1. WNb (Cmmm): r²SCAN bulk modulus 244 GPa
2. TaNbC2 (P4/mmm): PET-OMat-S (machine-learned potential) (remark: without LO-TO splitting) highest zone-center phonon 573 cm-1
3. In4Se3S (P3m1): r²SCAN+D3(BJ) bulk modulus 29 GPa
4. Bi2Sb4Te9 (P-3m1), -3% isotropic strain within the (0001) plane: PBE+D3(BJ) volume 31.0 Å³/atom
5. γ-titanium aluminide (P4/mmm): r²SCAN+rVV10 bulk modulus 123 GPa [expt.: TiAl (γ, P4/mmm): bulk modulus = 111 GPa]
6. Ag3Ni (Pmm2): PET-OMat-S (machine-learned potential) volume 16.0 Å³/atom
7. GeSi2N4 (Pm), -1% isotropic strain within the (100) plane: PBE+D3 hole mass (harmonic mean over directions) 1.113 m_e
8. Li6SiWTe8 (P-42m): GGA-PBE density 3.618 g/cm³, mean distance to the nearest neighbour 2.634 Å, lattice constant a 6.671 Å, lattice constant c 13.14 Å, mean distance from the Te site to its first shell of neighbours 2.672 Å
9. parkerite-type Bi2Pd3Se2, (010) in-plane biaxial strain of +3%, no out-of-plane cell relaxation: GGA-PBEsol mean distance to the nearest neighbour 2.579 Å, shortest distance from Bi to its first shell of neighbours 2.830 Å, longest distance from Bi to its first shell of neighbours 3.057 Å
10. A15 V3Pb (Pm-3n), +1.6% uniaxial strain along [111]: GGA-PBE lattice constant a 5.022 Å, density 9.441 g/cm³, mean distance to the nearest neighbour 2.585 Å, shortest distance from V to its first shell of neighbours 2.512 Å, longest distance from V to its first shell of neighbours 3.135 Å, mean transverse strain -0.746 % [expt.: unstrained V3Pb (Pm-3n): a = 4.937 Å (diffraction)]
11. Na2V2O3S3 (R3), on the lattice of Na2Ta2O3S3: GGA-PBEsol (remark: doubtful) magnetic moment 0.23 μB/atom
12. Ge2Bi2Te5 (R3m), +2.25% biaxial strain in the (0001) plane, other dimensions held: rev-vdW-DF2 energy relative to the unstrained cell 7.277 meV/atom, mean in-plane stress, positive in tension 1.760 GPa
13. Mg2PI (R3m), in the Mg2PBr lattice: PBE0@PBE theoretical smallest direct gap 2.891 eV
14. Ge3Si3N8 (C2), +3.6% [100] uniaxial strain, lateral dimensions fixed: GGA-PBE (remark: doubtful) hole mass (harmonic mean over directions) 1.429 m_e, energy relative to the unstrained cell 17.07 meV/atom
15. AlInB2N4 (Pm), +3% isotropic strain within the (010) plane: GGA-PBE energy relative to the unstrained cell 22.23 meV/atom, mean in-plane stress, positive in tension 11.27 GPa
16. GaIn3P4 (P-43m): GGA-PBE Poisson's ratio (Hill average) 0.267, Vickers hardness (empirical estimate) 5.262 GPa, longitudinal speed of sound in a polycrystal 4.946 km/s, transverse speed of sound in a polycrystal 2.790 km/s, elastic Debye temperature 316.2 K
17. Zn3Ag3Ge2 (Pmm2): GGA-PBE formation energy 0.10 eV/atom
18. NaCl-type vanadium monoxide, in the VN lattice: GGA-PBE magnetic moment 0.00 μB/atom
19. Ru3TaN4 (P-3m1): GGA-PBE (remark: doubtful) magnetic moment 0.05 μB/atom
20. HfZr3O8 (P-4m2), -1% uniaxial strain along [110]: GGA-PBEsol lattice constant a 3.565 Å, lattice constant c 10.35 Å, density 7.327 g/cm³, mean distance to the nearest neighbour 2.068 Å, shortest distance from Zr to its first shell of neighbours 2.071 Å, longest distance from Zr to its first shell of neighbours 2.071 Å
21. MgGeN2 (R-3m): AM05 theoretical smallest direct gap 0.842 eV [expt.: MgGeN2 (Pna21): band gap = 4.28 eV (film, optical transmittance)]
22. Sn4Ni4Cu5Eu (I4/mcm): PBE+U volume 16.4 Å³/atom
23. Al6CoNi3 (P3m1): PET-OMat-S (machine-learned potential) (remark: without LO-TO splitting) highest zone-center phonon 376 cm-1
24. Ga3Al5N8 (P3m1), P3m1 order with 12% unlike pairs: GGA-PBEsol theoretical smallest direct gap 2.651 eV